Within MACE-MPA-0 (machine-learned potential), LiGeBiSe3 [P3m1] is found to have a volume per atom of 24.3 Å3/atom. the Y-Zn-Al compound Y3Zn4Al2 [C2/m] was studied in HSE, where its volume per atom equals 20.8 Å3/atom. Within PET-MAD-S 1.6 (machine-learned potential), CdAg2SiS3Te [Cm] (+1.6% biaxial strain in the (001) plane) is found to have a volume per atom of 24.3 Å3/atom. the Ru-Al compound Ru7Al3 [C2/m] (at 8 GPa) was studied in GGA-PBEsol, where its volume per atom equals 13.1 Å3/atom. the La-Au-In compound LaAu4In3 [P4/mmm] was studied in TM, where its volume per atom equals 23.0 Å3/atom. La3Pb4 [Immm] was studied in r²SCAN, where its volume per atom equals 34.2 Å3/atom. FeCaSb2O6 [R3] was studied in GGA-PBEsol, where its volume per atom equals 13.2 Å3/atom. Within HSE06+D3, C22H8S6 [P-1] is found to have a volume per atom of 12.5 Å3/atom. In experiments on it, the volume is 12.17 Å³/atom (298 K, diffraction). Within r2SCAN+rVV10, SnCuSi2O6 [R-3] is found to have a volume per atom of 10.4 Å3/atom. Sc5Co4Pb [P4/mmm] was studied in PET-OMat-S (machine-learned potential), where its volume per atom equals 17.2 Å3/atom. Within MS-B86bl, the Mo-Pt compound MoPt3 [Pmmn] is found to have a volume per atom of 14.9 Å3/atom. Within rev-vdW-DF2, Ta2SiSeTe [P3m1] (+1% uniaxial strain along [1-100]) is found to have a volume per atom of 21.8 Å3/atom. silver tin antimonide (AgSnSb) [P3m1] was studied in LAK, where its volume per atom equals 28.9 Å3/atom. the Co-Pd-Ni compound CoPdNi4 [C2/m] (-3% uniaxial strain along [100]) was studied in GGA-PBEsol, where its volume per atom equals 11.1 Å3/atom. the Ir-In compound IrIn2 [Fm-3m] was studied in LAK, where its volume per atom equals 22.5 Å3/atom. ZnMg5Se5Te [P3] was studied in GGA-PBEsol, where its volume per atom equals 26.5 Å3/atom. the Rh-Au compound Rh8Au [I4/mmm] was studied in r²SCAN, where its volume per atom equals 14.2 Å3/atom. the V-W-Fe compound V6WFe [Amm2] (-0.5% biaxial strain in the (001) plane) was studied in GGA-PBEsol, where its volume per atom equals 12.8 Å3/atom. bismuth oxide (BiO2) [C2/c] (-1.5% biaxial strain in the (100) plane) was studied in GGA-PBEsol, where its volume per atom equals 13.9 Å3/atom. In the lab, unstrained BiO2 (C2/c) shows a volume of 13.98 Å³/atom (diffraction). Within HSE, Sr4Sb2S [I4/mmm] is found to have a volume per atom of 36.9 Å3/atom. the Ir-Cu-Al compound Ir2Cu2Al3 [I4mm] was studied in PET-OMat-S (machine-learned potential), where its volume per atom equals 13.5 Å3/atom. lead cadmium telluride (Pb2CdTe3) [I4/mmm] was studied in r²SCAN, where its volume per atom equals 32.8 Å3/atom. lanthanum iron oxide (La2FeO4) [I4/mmm] was studied in r²SCAN (remark: doubtful), where its volume per atom equals 13.6 Å3/atom. Within GGA-PBEsol, yttrium gallium aluminum nitride (Y2GaAlN4) [C2/m] is found to have a volume per atom of 11.5 Å3/atom. Kr [R-3m] was studied in rVV10, where its volume per atom equals 42.2 Å3/atom. silver scandium gallium sulfide (Ag2ScGaS4) [I-42m] was studied in r²SCAN, where its volume per atom equals 22.8 Å3/atom. Within GGA-PBEsol, the La-Cu-Pb compound LaCuPb [P63mc] (+0.75% biaxial strain in the (10-10) plane) is found to have a volume per atom of 24.6 Å3/atom. yttrium rhenium platinum silicide (Y2RePt3Si4) [P-4m2] was studied in WC, where its volume per atom equals 16.9 Å3/atom. MoSiC2 [P-4m2] was studied in TPSS, where its volume per atom equals 11.8 Å3/atom. scandium titanium nitride (Sc2TiN3) [P-3m1] was studied in GGA-PBEsol, where its volume per atom equals 10.4 Å3/atom. Within r2SCAN+D3(BJ), As4Te3 [R-3m] is found to have a volume per atom of 25.8 Å3/atom. Cd2Ga2Sn3 [P-1] was studied in HSE, where its volume per atom equals 24.6 Å3/atom.